DFT results

- tetragonal GaAl3N4 (P-4m2), -3.6% (001) biaxial strain: PBEsol+D3(BJ) computed smallest direct gap 3.422 eV [experiment: GaAl3N4 (alloy, P63mc): band gap = 5.2 eV (film, doped, 295 K, photoluminescence)]
- CsKNaH2F (I4mm): SevenNet-0 (machine-learned potential) volume 24.0 Å³/atom
- orthorhombic AlTi (Cmme): LAK (remark: doubtful: it includes the strain energy of another functional's geometry) formation energy -0.18 eV/atom [experiment: AlTi (P4/mmm): formation enthalpy = -75 kJ/mol]
- tetragonal BaCa2LaNi (P4/mmm): r2SCAN density of states within about 0.4 eV of the Fermi level 0.893 states/eV per atom, highest zone-centre vibration of the computed cell 179.2 cm⁻¹